compound & symmetry & system & method & remark & result & experiment \\
\hline
MgCd$_{3}$O$_{4}$ & P3m1 & - & MACE-MPA-0 (machine-learned potential) & - & Hill shear modulus 22.32 GPa; Young's modulus (Voigt–Reuss–Hill average) 61.92 GPa; c$_{11}$ 115.3 GPa; c$_{12}$ 69.77 GPa; c$_{13}$ 78.38 GPa; c$_{33}$ 147.1 GPa & - \\
Ta$_{2}$NbSi$_{3}$C$_{6}$ & P3m1 & - & PET-OMAD-S (machine-learned potential) & - & Hill shear modulus 81.87 GPa; Young's modulus (Voigt–Reuss–Hill average) 216.5 GPa; c$_{11}$ 347.4 GPa; c$_{12}$ 113.5 GPa; c$_{13}$ 135.8 GPa; c$_{33}$ 360.6 GPa & - \\
Ti$_{3}$PdSi$_{4}$ & Pm & - & MACE-MPA-0 (machine-learned potential) & - & Hill shear modulus 46.42 GPa; Young's modulus (Voigt–Reuss–Hill average) 123.7 GPa & - \\
WRu$_{2}$Al & Fm-3m & - & MACE-MPA-0 (machine-learned potential) & - & Hill shear modulus 84.46 GPa; Young's modulus (Voigt–Reuss–Hill average) 231.7 GPa; c$_{11}$ 355.4 GPa; c$_{12}$ 272.5 GPa; c$_{44}$ 135.5 GPa; polycrystalline Poisson's ratio ν (Hill average) 0.371 & - \\
cubic perovskite PbSnO$_{3}$ & - & - & CHGNet 0.3.0 (machine-learned potential) & - & Hill shear modulus 55.56 GPa; Young's modulus (Voigt–Reuss–Hill average) 146.8 GPa; c$_{11}$ 229.3 GPa; c$_{12}$ 89.98 GPa; c$_{44}$ 47.73 GPa; polycrystalline Poisson's ratio ν (Hill average) 0.321 & - \\
K$_{2}$TiTeO$_{6}$ & Amm2 & - & SevenNet-0 (machine-learned potential) & - & Hill shear modulus 78.97 GPa; Young's modulus (Voigt–Reuss–Hill average) 192.1 GPa; polycrystalline Poisson's ratio ν (Hill average) 0.216; polycrystalline longitudinal elastic wave velocity v$_{l}$ 6.965 km/s; transverse wave speed c$_{T}$ in a polycrystalline solid 4.192 km/s; Debye temperature derived from elastic moduli 588.2 K & - \\
Al$_{3}$Sb$_{2}$P & I-4m2 & - & PBE & - & Hill shear modulus 33.02 GPa; Young's modulus (Voigt–Reuss–Hill average) 83.24 GPa; c$_{11}$ 109.3 GPa; c$_{12}$ 23.53 GPa; c$_{13}$ 42.31 GPa & - \\
RuNiSi$_{4}$ & R-3m & - & MACE-MPA-0 (machine-learned potential) & - & Hill shear modulus 18.14 GPa; Young's modulus (Voigt–Reuss–Hill average) 52.37 GPa; c$_{11}$ 172.1 GPa; c$_{12}$ 139.0 GPa; c$_{13}$ 135.8 GPa; c$_{33}$ 234.9 GPa & - \\
LiGaS$_{2}$ & P2$_{1}$ & - & PET-OMAD-S+D3(BJ) (machine-learned potential) & - & Hill shear modulus 19.73 GPa; Young's modulus (Voigt–Reuss–Hill average) 51.89 GPa; Γ-point frequency of the computational cell's topmost phonon branch 457.8 cm-1; energy difference ΔE with respect to the Pna21 ordered configuration 47.00 meV atom⁻¹; polycrystalline Poisson's ratio ν (Hill average) 0.315; polycrystalline longitudinal elastic wave velocity v$_{l}$ 4.886 km/s & - \\
HfNbN$_{2}$ & P-6m2 & - & PET-OMAD-S (machine-learned potential) & - & Hill shear modulus 137.9 GPa; Young's modulus (Voigt–Reuss–Hill average) 352.5 GPa; c$_{11}$ 459.6 GPa; c$_{12}$ 167.4 GPa; c$_{13}$ 167.3 GPa; c$_{33}$ 458.8 GPa & - \\
CoNiGeSi & Pmn2$_{1}$ & - & SevenNet-0 (machine-learned potential) & - & Hill shear modulus 39.30 GPa; Young's modulus (Voigt–Reuss–Hill average) 109.2 GPa; polycrystalline Poisson's ratio ν (Hill average) 0.389; polycrystalline longitudinal elastic wave velocity v$_{l}$ 5.488 km/s; transverse wave speed c$_{T}$ in a polycrystalline solid 2.339 km/s; Debye temperature derived from elastic moduli 338.1 K & - \\
InY$_{3}$Al$_{2}$N$_{6}$ & Cm & - & PET-MAD-S 1.6 (machine-learned potential) & - & Hill shear modulus 58.27 GPa; Young's modulus (Voigt–Reuss–Hill average) 150.6 GPa; polycrystalline Poisson's ratio ν (Hill average) 0.293; polycrystalline longitudinal elastic wave velocity v$_{l}$ 6.354 km/s; transverse wave speed c$_{T}$ in a polycrystalline solid 3.440 km/s; Debye temperature derived from elastic moduli 467.6 K & - \\
Ta6C5 & C2/m & - & PET-OMat-S (machine-learned potential) & - & Hill shear modulus 152.1 GPa; Young's modulus (Voigt–Reuss–Hill average) 382.4 GPa; polycrystalline Poisson's ratio ν (Hill average) 0.258; polycrystalline longitudinal elastic wave velocity v$_{l}$ 5.714 km/s; transverse wave speed c$_{T}$ in a polycrystalline solid 3.265 km/s; Debye temperature derived from elastic moduli 470.2 K & - \\
In$_{2}$Ga$_{2}$NAs$_{3}$ & R3m & - & PET-OMat-S (machine-learned potential) & - & Hill shear modulus 27.16 GPa; Young's modulus (Voigt–Reuss–Hill average) 71.02 GPa; c$_{11}$ 103.5 GPa; c$_{12}$ 37.72 GPa; c$_{13}$ 36.00 GPa; c$_{33}$ 129.7 GPa & - \\
Co$_{4}$HfZrSi$_{4}$ & Cmmm & - & PET-OMat-S (machine-learned potential) & - & Hill shear modulus 98.74 GPa; Young's modulus (Voigt–Reuss–Hill average) 250.4 GPa; polycrystalline Poisson's ratio ν (Hill average) 0.268; polycrystalline longitudinal elastic wave velocity v$_{l}$ 6.391 km/s; transverse wave speed c$_{T}$ in a polycrystalline solid 3.599 km/s; Debye temperature derived from elastic moduli 501.2 K & - \\
CsBr & P6$_{3}$/mmc & - & PBE & - & Hill shear modulus 2.07 GPa; Young's modulus (Voigt–Reuss–Hill average) 5.72 GPa; energy relative to the CsCl-type phase -1.30 meV atom⁻¹; polycrystalline Poisson's ratio ν (Hill average) 0.382 & CsBr (Pm-3m): shear modulus = 8.6 GPa, Poisson's ratio = 0.27 (isotropic value compiled from measured elastic data); CsBr (cubic, Pm-3m): Young's modulus = 23 GPa (polycrystal, 293 K) \\
face-centered cubic Ag & - & - & SevenNet-0 (machine-learned potential) & - & Hill shear modulus 15.75 GPa; Young's modulus (Voigt–Reuss–Hill average) 44.68 GPa; c$_{11}$ 104.2 GPa; c$_{12}$ 84.43 GPa; c$_{44}$ 21.50 GPa & shear modulus = 30.3 GPa (fcc), Young's modulus = 82.7 GPa (fcc), C11 = 124 GPa (single crystal, 300 K), C12 = 92 GPa (fcc), C44 = 44.8 GPa (single crystal, 293 K, ultrasonic) \\
In5N3As2 & I-4m2 & - & PET-OMat-S (machine-learned potential) & - & Hill shear modulus 27.61 GPa; Young's modulus (Voigt–Reuss–Hill average) 74.23 GPa; c$_{11}$ 124.3 GPa; c$_{12}$ 50.10 GPa; c$_{13}$ 68.48 GPa; c$_{33}$ 93.99 GPa & - \\
Pt$_{2}$CoCu$_{9}$ & P4/mmm & - & EAM (force field) & - & Hill shear modulus 54.32 GPa; Young's modulus (Voigt–Reuss–Hill average) 145.7 GPa; c$_{11}$ 188.8 GPa; c$_{12}$ 135.0 GPa; c$_{13}$ 134.1 GPa; c$_{33}$ 187.6 GPa & - \\
MgZn$_{2}$N$_{2}$ & P-3m1 & - & PET-OMAD-S (machine-learned potential) & - & Hill shear modulus 60.83 GPa; Young's modulus (Voigt–Reuss–Hill average) 159.1 GPa; c$_{11}$ 254.1 GPa; c$_{12}$ 105.7 GPa; c$_{13}$ 88.30 GPa; c$_{33}$ 186.8 GPa & - \\
ZnGeSe2 & R-3m & - & PET-MAD-S 1.6 (machine-learned potential) & - & Hill shear modulus 33.26 GPa; Young's modulus (Voigt–Reuss–Hill average) 86.19 GPa; c$_{11}$ 117.1 GPa; c$_{12}$ 51.05 GPa; c$_{13}$ 45.27 GPa; c$_{33}$ 115.3 GPa & - \\
LaAgCoGe$_{2}$ & I-4m2 & - & PET-OMat-S (machine-learned potential) & - & Hill shear modulus 46.52 GPa; Young's modulus (Voigt–Reuss–Hill average) 119.1 GPa; c$_{11}$ 143.6 GPa; c$_{12}$ 56.14 GPa; c$_{13}$ 68.76 GPa; c$_{33}$ 135.7 GPa & - \\
CoPd2NiGe4 & Pm & - & SevenNet-0 (machine-learned potential) & doubtful: it relaxed to a cell whose proportions differ from the given one's by over 8% & Hill shear modulus 24.86 GPa; Young's modulus (Voigt–Reuss–Hill average) 68.66 GPa; polycrystalline Poisson's ratio ν (Hill average) 0.381; polycrystalline longitudinal elastic wave velocity v$_{l}$ 3.877 km/s; transverse wave speed c$_{T}$ in a polycrystalline solid 1.700 km/s; Debye temperature derived from elastic moduli 231.8 K & - \\
LiAgSe & F-43m & on the lattice of LiAgS & PBE+D3(BJ) & - & Hill shear modulus 13.76 GPa; Young's modulus (Voigt–Reuss–Hill average) 39.37 GPa; c$_{11}$ 111.2 GPa; c$_{12}$ 86.03 GPa; c$_{44}$ 14.60 GPa & - \\